DFT results

compound & space group & method & theoretical minimum direct band gap [eV] & measured \\
\hline
monoclinic LiCrTcO$_4$ & #4 & r2SCAN+U & 1.08 & - \\
cubic CrSbTe & #198 & r2SCAN+rVV10 & 0.84 & - \\
orthorhombic Tl$_2$Cd$_3$Te$_4$ & #72 & HSE & 1.17 & - \\
beta-manganese monoselenide & - & HSE & 3.26 & MnSe (F-43m): band gap 3.4 eV (film) \\